Within DFT (PBEsol), Mg$_2$HgSeTe$_2$ (I-4m2, no. 119) is found to have a K$_0$ of 41 GPa.
Within r2SCAN meta-GGA, omega-Zr (P6/mmm) (remark: without LO-TO splitting) is found to have a highest phonon wavenumber at q = 0 (without LO–TO splitting) of 157 1/cm.
Within r2SCAN meta-GGA, HgZn4Te5 (I-4) is found to have a V/N of 29.8 Å³ per atom.
Ir2Cu3Al3 (P-6m2) was studied in MACE-MPA-0 (machine-learned potential), where its G$_{VRH}$ equals 42.57 GPa, its E$_{VRH}$ equals 117.0 GPa, its C$_{11}$ equals 238.3 GPa, its C$_{12}$ equals 165.3 GPa, its C$_{13}$ equals 77.23 GPa and its C$_{33}$ equals 278.4 GPa.
PbCd2S3 (Cc) (-3.6% uniaxial strain along [010]) was studied in SevenNet-l3i5 (machine-learned potential), where its V/N equals 29.0 Å³ per atom.
MnFe$_2$ (Cmme, no. 67) (+0.8% equibiaxial strain in (100)) was studied in DFT (PBEsol), where its longest Fe bond length in the first coordination shell equals 2.433 Å and its out-of-plane strain normal to (100) equals -0.935 %.
PbBi (P4/mmm, no. 123) was studied in DFT (PBE) (remark: doubtful), where its avg. Fermi velocity v$_F$ equals 11.08 10⁵ m/s.
Within MEAM (force field), L10 CoPt (P4/mmm, no. 123) is found to have a V/N of 13.5 Å³ per atom. Experiment gives it a volume of 13.34 Å³/atom (diffraction).
Within DFT (PBEsol), Al3As2Sb (Imm2) (-1% biaxial strain in the (001) plane) is found to have a strain-induced change in total energy of 1.573 meV per atom and an average in-plane stress (tensile positive) of -0.997 GPa.
Ba$_2$SrSn$_3$O$_9$ (P4/mmm, no. 123) was studied in rigid-ion Morse (force field), where its V/N equals 13.8 Å³ per atom.
GeSb$_2$SeTe$_3$ (R3m, no. 160) (-0.75% [11-20] uniaxial strain) was studied in optB88-vdW, where its strain-induced change in total energy equals 0.283 meV per atom and its uniaxial normal stress (compression negative) equals -0.385 GPa.
Within LAK, Co2Ni2SiGe3 (Pm) (on the lattice of Pd2Ni2SiGe3) is found to have a calculated energy band gap of 0.00 eV.